| formula | space group | functional | volume [Å³ per atom] | expt. |
|---|---|---|---|---|
| BiTl2Pd3 | P6/mmm | r²SCAN | 22 | - |
| KTe2O6 | C2/m | r²SCAN | 15 | volume 14.34 Å³/atom (diffraction) |
| MgLa2 | I4/mmm | GGA-PBEsol | 31 | - |
| SnGaLiSe4 | I-4 | r2SCAN+rVV10 | 26 | - |
| strontium tellurite | P2_1/c | r²SCAN | 17 | SrTeO3 (C2): volume 17.89 Å³/atom (295 K, diffraction) |
| ThAu2Ge2 | I4/mmm | GGA-PBE | 21 | - |
| GaAuBaH4 | P6_3mc | r²SCAN | 15 | - |
| chalcopyrite lithium gallium telluride | - | r²SCAN | 30 | - |